Calculated properties

mBEEF predicts that hexagonal Hf2ScN (P63/mmc, hexagonal) (under biaxial strain of +3% in the (10-10) plane) has a calculated bandgap energy of 0.00 eV. MS-B86bl predicts that trigonal Ag8CuIn3 (P3m1, trigonal) has a ΔHf of 0.08 eV atom⁻¹. SevenNet-l3i5 (machine-learned potential) gives tetragonal AuNiSn4 (I-4m2, tetragonal) a ΔHf of -0.01 eV atom⁻¹. DFT (PBEsol) predicts that Rb2MgCdF6 (Fm-3m) has a me* of 0.51 m₀. rev-vdW-DF2 predicts that trigonal CuZnGaO3 (P3m1, trigonal) has a ΔHf of -1.26 eV atom⁻¹. r2SCAN meta-GGA gives trigonal HfMoS3Te (P3m1, trigonal) a calculated bandgap energy of 0.00 eV. DFT (PBEsol) predicts that tetragonal Sr2Zn3Ga4Pb (P-4m2, tetragonal) (uniaxially strained by +1.6% along [110], zero transverse strain) has a N(E) within ~0.2 eV of EF of 0.336 states/eV per atom, a strain energy per atom of 1.516 meV/atom and a stress along the uniaxial loading direction (positive for tension) of 1.457 GPa. r2SCAN meta-GGA gives orthorhombic ScBiO4 (Cmmm, orthorhombic) (pressurized to 6 GPa) a calculated bandgap energy of 0.94 eV. GFN1-xTB (tight binding) predicts that B5AlP5As (P3m1) (-3% uniaxial strain along [11-20]) has a V/N of 13.3 Å3/atom. mBEEF gives orthorhombic Zr3Ga3Al2 (Pmmm, orthorhombic) a V/N of 18.1 Å3/atom. DFT-LDA gives triclinic C20H10N4O2 (P-1, triclinic) (pressurized to 2 GPa) a calculated min. direct gap of 1.084 eV. Experimentally, SnTaO3 (Pm-3m) has a volume of 11.68 Å³/atom (diffraction). r2SCAN meta-GGA gives monoclinic SnTaO3 (C2, monoclinic) a V/N of 16.8 Å3/atom. PET-OMat-S+D3(BJ) (machine-learned potential) predicts that orthorhombic CTe2 (Pbcn, orthorhombic) has a V/N of 31.0 Å3/atom. HSE12s+SOC gives hexagonal ZrPtAl (P-62m, hexagonal) (-2% uniaxial strain parallel to [1-100]) (remark: doubtful: the average over energy may be far from the value at the Fermi level itself, and can even change the other way) a N(E) within ~0.2 eV of EF of 0.537 states/eV per atom. mTASK gives rhombohedral InSb3Al4N8 (R3m, rhombohedral) a N(E) within ~0.4 eV of EF of 0.216 states/eV per atom. MACE-MPA-0 (machine-learned potential) predicts that hexagonal AlB5N5Sb (P-6m2, hexagonal) (remark: doubtful: it includes the strain energy of another functional's geometry) has a ΔHf of 2.20 eV atom⁻¹.